Computed values

trigonal Zn2SSe (space group P3m1, No. 156) was studied in SevenNet-l3i5 (machine-learned potential), where its formation energy per atom equals -0.75 eV per atom.
trigonal In5GaNAs5 (space group P3m1, No. 156) was studied in r2SCAN, where its formation energy per atom equals -0.15 eV per atom.
Within PBE, trigonal WNbS3Se (space group P3m1, No. 156) (remark: doubtful: it includes the strain energy of another functional's geometry) is found to have a formation energy per atom of -0.85 eV per atom.
CaGa2 (space group P6/mmm) (started as P6/mmm) was studied in PBEsol, where its formation energy per atom equals -0.51 eV per atom. As measured, CaGa2 (P63/mmc) has a formation enthalpy of -116 kJ/mol (give or take 0.05, at 298 K, by liquid-gallium solution calorimetry).
Within PBEsol, CuZnO2 (space group R3m) is found to have a formation energy per atom of -0.96 eV per atom.
Within PBE, Pb2SSe (space group R3m) is found to have a formation energy per atom of -0.37 eV per atom.
HfPdSe4 (space group P2/m) was studied in PBEsol (remark: doubtful: it includes the strain energy of another functional's geometry), where its formation energy per atom equals -0.73 eV per atom.
trigonal Pb4C3Ge (space group P3m1, No. 156) was studied in LDA, where its formation energy per atom equals 1.28 eV per atom.
Within r2SCAN, trigonal Al4B4Sb5As3 (space group P3m1, No. 156) (remark: doubtful: it includes the strain energy of another functional's geometry) is found to have a formation energy per atom of 0.09 eV per atom.
ScLaBiTiO6 (space group R3) was studied in BLYP (remark: doubtful: it includes the strain energy of another functional's geometry), where its formation energy per atom equals -2.86 eV per atom.
In2TeS (space group Fmmm) was studied in SevenNet-l3i5 (machine-learned potential), where its formation energy per atom equals -0.36 eV per atom.
Within PET-MAD-S 1.6 (machine-learned potential), tetragonal RbTlF4 (space group P4/mbm, No. 127) is found to have a formation energy per atom of -2.37 eV per atom.
rhombohedral AgInPt3O8 (space group R3m, No. 160) was studied in PBE (remark: doubtful: it includes the strain energy of another functional's geometry), where its formation energy per atom equals -0.61 eV per atom.
Within PBE, monoclinic PdNi3Ge2Si2 (space group Pm, No. 6) is found to have a formation energy per atom of -0.41 eV per atom.
Within r2SCAN, orthorhombic NbZrO4 (space group Pmn21, No. 31) is found to have a formation energy per atom of -3.22 eV per atom.
Within LDA, tetragonal ThOs2Ge2 (space group I4/mmm, No. 139) is found to have a formation energy per atom of -0.47 eV per atom.
Within revPBE, cubic Ta6GaPb (space group Pm-3, No. 200) (remark: doubtful: it includes the strain energy of another functional's geometry) is found to have a formation energy per atom of 0.15 eV per atom.
Sr3BaHF7 (space group Amm2) was studied in PBE (remark: doubtful: it includes the strain energy of another functional's geometry), where its formation energy per atom equals -3.47 eV per atom.
Within MACE-MPA-0 (machine-learned potential), R-diniobium pentoxide (space group C2/m, No. 12) is found to have a formation energy per atom of -2.74 eV per atom. In experiments on Nb2O5 (phase not stated), the formation enthalpy is -455.2 kcal/mol (298 K, combustion calorimetry).
Within MS2, tetragonal ZrHfO4 (space group P-4m2, No. 115) (remark: doubtful: it includes the strain energy of another functional's geometry) is found to have a formation energy per atom of -3.65 eV per atom.
Within r2SCAN, tetragonal BaPbTi2O6 (space group P4mm, No. 99) is found to have a formation energy per atom of -3.00 eV per atom.
Within r2SCAN, rhombohedral SbGa4P3As2 (space group R3m, No. 160) (remark: doubtful: it includes the strain energy of another functional's geometry) is found to have a formation energy per atom of -0.25 eV per atom.
tetragonal LiH2N (space group P42/ncm, No. 138) was studied in vdW-DF-C09, where its formation energy per atom equals -0.65 eV per atom. Experiment gives LiH2N (I-4) a formation enthalpy of -179 kJ/mol (at 298 K, from a table of selected values).
CuCo7 (space group P4/mmm) was studied in PBE, where its formation energy per atom equals 0.06 eV per atom.